Within revPBE, a Se atom occupying an As lattice site (next to 3 Al and 1 Ga) in Ga₂AlAs₂Sb (P3m1) (1 out of 8) (remark: doubtful: it includes the strain energy of another functional's geometry) is found to have a substitution energy E_sub of 0.19 eV. Within DFT (LDA), a (110) slab of NiCuAl₂ (P4/mmm) (slab thickness = 4.1 Å) is found to have a DOS within ~0.2 eV of E_F of 0.348 states/eV per atom. TaNb₄Ru₅ (C2/m) was studied in DFT-PBEsol, where its ΔE_f equals -0.28 eV atom⁻¹. Within DFT-PBE, a neutral vacancy on the Zn sublattice in ilmenite-type ZnSnO₃ (R3̄) (cell size N_atoms = 40) is found to have a mean outward displacement of first-shell atoms from the defect site of 0.128 Å and a maximum host-atom displacement Δr_max of 0.175 Å. A (101̄0) slab of BaTl₂ (P6₃/mmc) (slab thickness = 18.2 Å) was studied in DFT (LDA), where its work function φ equals 3.91 eV. Within DFT-PBEsol, PtAu (P4/mmm) is found to have a lattice parameter a of 2.801 Å, a c lattice constant of 12.22 Å, a D_calc of 20.36 g/cm^3, a mean nearest-neighbour distance of 2.780 Å and a mean separation ⟨d⟩ between gold and its 12 closest neighbors of 2.863 Å. KRb₃Pd₆Te₈ (C2) was studied in DFT-PBE, where its D_calc equals 5.499 g/cm^3, its mean nearest-neighbour distance equals 2.931 Å, its lattice parameter a equals 6.897 Å, its lattice parameter b equals 28.67 Å, its c lattice constant equals 6.878 Å and its β (conventional cell) equals 119.8 deg. ZrPtSi (F-43m) was studied in DFT-PBEsol, where its volume per atom equals 18.7 A^3/atom. Experimentally, ZrPtSi (Pnma) has a volume of 16.17 Å³/atom (295 K, diffraction). Within DFT-r2SCAN, K3AgH2N2 (R3m) (remark: doubtful) is found to have a DOS within ~0.4 eV of E_F of 0.181 states/eV per atom. BaSrZnTeO6 (F-43m) was studied in DFT-PBE (remark: doubtful: the cell and its end members may not have kept one structure), where its enthalpy of mixing ΔH_mix from the Fm3̄m end members Ba₂ZnTeO₆ and Sr₂ZnTeO₆ equals 6.396 meV atom⁻¹. Within DFT-PBE, a (001) slab of TiSi2-type TiGe₂ (slab thickness = 10.9 Å) is found to have a DOS within ~0.2 eV of E_F of 0.770 states/eV per atom. Within DFT-r2SCAN, neutral antisite P on the Cd sublattice in Cd₂AsP₃ (C2) (cell size N_atoms = 24) is found to have a mean outward displacement of first-shell atoms from the defect site of -0.038 Å and a maximum host-atom displacement Δr_max of 0.272 Å.